First-principles data

Li2CdI4 (space group No. 12); LC-ωPBE; volume 33.4 Å³/atom
HfZr2SiO8 (space group P-42m), on the lattice of HfZr2TiO8; GGA-PBEsol; computed smallest direct gap 3.724 eV
ScCu2 (space group P6/mmm), on the lattice of ScZn2; r²SCAN; resistivity times mean free path, ρλ (in the basal plane) 8.013 10⁻¹⁶ Ω m²; resistivity times mean free path, ρλ (along c) 16.30 10⁻¹⁶ Ω m²
cadmium carbodiimide (space group No. 122); PET-OMAD-S+D3(BJ) (machine-learned potential) (remark: doubtful: it relaxed to a cell whose proportions differ from the given one's by over 8%); volume 15.9 Å³/atom [experimental value: CdCN2 (R-3m): volume 13.10 Å³/atom (diffraction)]
Cu2CdO4 (space group No. 141); PET-OMat-S (machine-learned potential) (remark: without LO-TO splitting); highest zone-center phonon 636 cm-1
AgCd2AlSe4 (space group No. 82), at a pressure of 2 GPa; GGA-PBEsol (remark: without LO-TO splitting); highest zone-center phonon 361 cm-1
HfV2 (space group I4/mmm); r²SCAN; resistivity at 300 K 45.3 μΩ cm [experimental value: HfV2 (Fd-3m): resistivity 70 μΩ cm (polycrystal, 293 K, four-probe)]
BaSrScNbO6 (space group No. 8); DFT-LDA (remark: doubtful); electron effective mass 0.67 m_e
RbK3I4Br2Cl2 (space group P1); MGGAC (remark: doubtful); electron effective mass 1.09 m_e
Ir2CoNi (space group No. 12), ε = +1.5% along [100], all other strain components zero; HSE; computed band gap 0.00 eV
MgYPtGe2 (space group No. 119); WC; density of states within about 0.2 eV of the Fermi level 0.200 states/eV per atom
InAl3P4 (space group No. 38); r²SCAN; volume 21.7 Å³/atom